Calculated properties

| crystal | space group | system | theory | result | observed |
|---|---|---|---|---|---|
| Ra2SiS4 | Pnma | K on Ra's site | r2SCAN, against HSE06's band edges | acceptor ionization energy ΔE_A from the valence band edge 0.73 eV; photon energy ħω_max at the maximum of the defect emission band 2.52 eV; classical capture barrier height in the configuration coordinate diagram 1.74 eV | - |
| Bi4As3S | Pm, monoclinic | - | r2SCAN+rVV10 | density 8.40 g/cm^3; E_compound − E_competing phases 72 meV/atom; cohesive energy (E_coh) 2.85 eV atom⁻¹; density of states at the Fermi level 0.43 per eV per atom | - |
| Mo4Ni2N | Fd-3m, cubic | - | r2SCAN | B_0 298 GPa | - |
| Ti4SnO10 | P-1 | - | HSE06 | theoretical min. direct gap 3.45 eV; theoretical energy gap including spin-orbit interaction 3.45 eV | - |
| PtSnTe | P2_13, cubic | - | HSE06 | theoretical min. direct gap 0.54 eV | - |
| NiAs-type AlAs | P6_3/mmc, hexagonal | - | r2SCAN+rVV10 | cell volume per atom 17.9 Å^3/atom | AlAs (F-43m): volume 22.67 Å³/atom (diffraction) |
| Hg2NiTeO6 | R-3, rhombohedral | double counting: following, kelvin: 600 | r2SCAN+DMFT at 600 K, paramagnetic | charge gap of the paramagnetic DMFT solution 2.1 eV; largest PM-state long-lived site magnetic moment along one axis calculated with DMFT 1.86 μB; largest DMFT instantaneous local moment m_inst along the spin quantisation axis 1.90 μB | - |
| K2Mg3SiP4 | Ccce | no spin | HSE06 | theoretical min. direct gap 2.47 eV; density 2.05 g/cm^3 | - |